{"formula": "GaRu2Al", "sg": "Fm-3m", "xc": "LDA", "remark": "without LO-TO splitting", "maximum zone-center phonon frequency (no LO-TO splitting) [cm^-1]": 330}
{"formula": "Hf5ZrN6", "sg": "P2/m", "xc": "PET-MAD-S 1.6 (machine-learned potential)", "remark": "without LO-TO splitting", "maximum zone-center phonon frequency (no LO-TO splitting) [cm^-1]": 516}
{"formula": "RuCo", "sg": "Pm-3m", "xc": "PBEsol", "remark": "without LO-TO splitting", "maximum zone-center phonon frequency (no LO-TO splitting) [cm^-1]": 219}
{"formula": "InFe2GaO6", "sg": "P-3m1", "xc": "MACE-MPA-0 (machine-learned potential)", "remark": "without LO-TO splitting", "maximum zone-center phonon frequency (no LO-TO splitting) [cm^-1]": 524}
{"formula": "Ta6HfC7", "sg": "Immm", "xc": "PET-OMAD-S (machine-learned potential)", "remark": "without LO-TO splitting", "maximum zone-center phonon frequency (no LO-TO splitting) [cm^-1]": 670}
{"formula": "ZrGeO4", "sg": "P-4m2", "lab value": "ZrGeO4 (I41/a): highest zone-centre phonon = 802 cm⁻¹ (powder, Raman spectroscopy)", "xc": "rigid-ion Morse (force field)", "remark": "without LO-TO splitting", "maximum zone-center phonon frequency (no LO-TO splitting) [cm^-1]": 1000}
{"formula": "Hf6C5N", "sg": "C2/m", "xc": "PET-OMat-S (machine-learned potential)", "remark": "without LO-TO splitting", "maximum zone-center phonon frequency (no LO-TO splitting) [cm^-1]": 682}
{"formula": "InGaSSe", "case": "nanosheet, -0.75% equibiaxial in-plane strain", "xc": "SevenNet-0 (machine-learned potential)", "remark": "without LO-TO splitting", "maximum zone-center phonon frequency (no LO-TO splitting) [cm^-1]": 275}
{"formula": "InGaS2", "sg": "P63mc", "xc": "rVV10", "remark": "without LO-TO splitting", "maximum zone-center phonon frequency (no LO-TO splitting) [cm^-1]": 308}
{"formula": "Pb2SSe", "sg": "P4/nmm", "xc": "rVV10", "remark": "without LO-TO splitting", "maximum zone-center phonon frequency (no LO-TO splitting) [cm^-1]": 177}
{"formula": "Pb3CdTe4", "sg": "R-3m", "xc": "PET-OMat-S (machine-learned potential)", "remark": "without LO-TO splitting", "maximum zone-center phonon frequency (no LO-TO splitting) [cm^-1]": 119}
{"formula": "rock-salt InN", "sg": "Fm-3m", "lab value": "InN (F-43m): highest zone-centre phonon = 457 cm⁻¹ (film, Raman scattering)", "xc": "PBEsol", "remark": "without LO-TO splitting", "maximum zone-center phonon frequency (no LO-TO splitting) [cm^-1]": 277}
{"formula": "RbAgCl2", "sg": "P-3m1", "xc": "PBEsol", "remark": "without LO-TO splitting", "maximum zone-center phonon frequency (no LO-TO splitting) [cm^-1]": 183}
{"formula": "zinc-blende GaP", "sg": "F-43m", "case": "+3% shear strain between [110] and [001]", "lab value": "unstrained GaP (F-43m): highest zone-centre phonon = 364.2 cm⁻¹ (far-infrared ellipsometry)", "xc": "PBEsol+D3(BJ)", "remark": "without LO-TO splitting", "maximum zone-center phonon frequency (no LO-TO splitting) [cm^-1]": 380}
{"formula": "Sr2ZrRuO6", "sg": "I4/m", "xc": "SevenNet-l3i5 (machine-learned potential)", "remark": "without LO-TO splitting", "maximum zone-center phonon frequency (no LO-TO splitting) [cm^-1]": 770}
{"formula": "beta-tridymite silica", "sg": "P63/mmc", "lab value": "SiO2 (P42/mnm): highest zone-centre phonon = 966.2 cm⁻¹ (Raman)", "xc": "PBEsol", "remark": "without LO-TO splitting", "maximum zone-center phonon frequency (no LO-TO splitting) [cm^-1]": 1245}
{"formula": "Sn3SiO8", "sg": "C2", "xc": "PBEsol", "remark": "without LO-TO splitting", "maximum zone-center phonon frequency (no LO-TO splitting) [cm^-1]": 856}
{"formula": "PbSi7", "sg": "R3m", "xc": "r2SCAN", "remark": "without LO-TO splitting", "maximum zone-center phonon frequency (no LO-TO splitting) [cm^-1]": 491}
{"formula": "NaAuCl2", "sg": "P4/mmm", "xc": "PBE", "remark": "without LO-TO splitting", "maximum zone-center phonon frequency (no LO-TO splitting) [cm^-1]": 213}
{"formula": "Sn2SiGeO8", "sg": "Cmmm", "xc": "PBEsol", "remark": "without LO-TO splitting", "maximum zone-center phonon frequency (no LO-TO splitting) [cm^-1]": 801}
{"formula": "CrTa2CN2", "sg": "Imm2", "xc": "MACE-MPA-0 (machine-learned potential)", "remark": "without LO-TO splitting", "maximum zone-center phonon frequency (no LO-TO splitting) [cm^-1]": 570}
{"formula": "Si3CO8", "sg": "C2", "xc": "PBE", "remark": "without LO-TO splitting", "maximum zone-center phonon frequency (no LO-TO splitting) [cm^-1]": 1162}
{"formula": "holmium arsenide", "sg": "Fm-3m", "xc": "PBE", "remark": "without LO-TO splitting", "maximum zone-center phonon frequency (no LO-TO splitting) [cm^-1]": 156}
{"formula": "Hg2Sn", "sg": "Fm-3m", "xc": "r2SCAN+rVV10", "remark": "without LO-TO splitting", "maximum zone-center phonon frequency (no LO-TO splitting) [cm^-1]": 84}
{"formula": "NaSrIn3P4", "sg": "P-43m", "xc": "PBE+D4", "remark": "doubtful; without LO-TO splitting", "maximum zone-center phonon frequency (no LO-TO splitting) [cm^-1]": 368}
{"formula": "B2 ScAl", "sg": "Pm-3m", "case": "-1.2% (001) biaxial strain", "xc": "PET-OMAD-S (machine-learned potential)", "remark": "without LO-TO splitting", "maximum zone-center phonon frequency (no LO-TO splitting) [cm^-1]": 295}
{"formula": "YGa2AlN4", "sg": "Cm", "xc": "PET-MAD-S 1.6 (machine-learned potential)", "remark": "without LO-TO splitting", "maximum zone-center phonon frequency (no LO-TO splitting) [cm^-1]": 744}
{"formula": "Si", "case": "sheet", "xc": "GFN1-xTB (tight binding)", "remark": "without LO-TO splitting", "maximum zone-center phonon frequency (no LO-TO splitting) [cm^-1]": 584}
{"formula": "β-gallium nitride", "lab value": "highest zone-centre phonon = 552 cm⁻¹", "xc": "PBE", "remark": "without LO-TO splitting", "maximum zone-center phonon frequency (no LO-TO splitting) [cm^-1]": 513}
{"formula": "AlAg", "sg": "Pm-3m", "xc": "PBEsol", "remark": "without LO-TO splitting", "maximum zone-center phonon frequency (no LO-TO splitting) [cm^-1]": 188}
{"formula": "alpha-Zr", "sg": "P63/mmc", "xc": "PBEsol", "remark": "without LO-TO splitting", "maximum zone-center phonon frequency (no LO-TO splitting) [cm^-1]": 160}
{"formula": "Ce2InO2", "sg": "I4/mmm", "xc": "SevenNet-0 (machine-learned potential)", "remark": "without LO-TO splitting", "maximum zone-center phonon frequency (no LO-TO splitting) [cm^-1]": 356}